DFT results

| Formula | Symmetry | Method | Pressure dependence ∂νi/∂P of the highest-frequency vibration [cm-1/GPa] | Grueneisen coefficient of the highest-lying vibrational mode | γ_min for phonon modes with ω ≥ 50 cm-1 | Bulk modulus B [GPa] | observed |
|---|---|---|---|---|---|---|---|
| CaV2O6 | C2/c | r2SCAN meta-GGA | 5.3 | 0.20 | -3.3 | 37 | CaV2O6 (C2/m): bulk modulus = 49.1 GPa (powder, high-pressure synchrotron X-ray diffraction) |
| pyrochlore Y2Pt2O7 | - | r2SCAN meta-GGA | 5.0 | 1.55 | 0.74 | 212 | - |
| melilite-type Er2Be2GeO7 | - | r2SCAN meta-GGA | 8.5 | 1.47 | 0.59 | 171 | - |
| trimanganese silicide | Fm-3m, cubic | r2SCAN meta-GGA | 3.3 | 1.87 | 1.44 | 197 | - |
| Si7C | P-43m, cubic | r2SCAN meta-GGA | 7.9 | 1.50 | -1.45 | 113 | - |
| Ca3Ag2Al7 | R-3m, rhombohedral | r2SCAN meta-GGA | 10.4 | 1.97 | 0.62 | 69 | - |
| magnesium triflate | R-3, rhombohedral | r2SCAN+rVV10 | 0.5 | 0.01 | -0.11 | 17 | - |
| MoNiP2 | P6_3/mmc, hexagonal | r2SCAN meta-GGA | 2.8 | 1.41 | 1.36 | 198 | - |